First-principles data

rev-vdW-DF2 run on P2Sr2Zn (#139) finished: average volume per atom = 29.6 Å³ per atom
GGA-PBEsol run on GaIn2N3 (#139) finished: average volume per atom = 11.6 Å³ per atom
r²SCAN run on MoN2Zr (#129) finished: average volume per atom = 11.0 Å³ per atom
PET-OMat-S (machine-learned potential) run on InLi (#221) finished: average volume per atom = 19.8 Å³ per atom [experimental value: InLi (Fd-3m): volume = 19.53 Å³/atom (diffraction)]
GGA-PBEsol run on trititanium aluminide (Ti3Al) (#194), under 3 GPa finished: average volume per atom = 15.7 Å³ per atom [experimental value: Ti3Al (P63/mmc) at ambient pressure: volume = 16.72 Å³/atom (300 K, diffraction)]
r²SCAN run on ZrCoBi (F-43m) finished: average volume per atom = 19.7 Å³ per atom
PET-OMat-S (machine-learned potential) run on w-boron nitride (#186) finished: average volume per atom = 6.0 Å³ per atom [experimental value: BN (F-43m): volume = 5.91 Å³/atom (diffraction)]
GGA-PBE run on CuAu-ordered AlGaN2 finished: average volume per atom = 11.2 Å³ per atom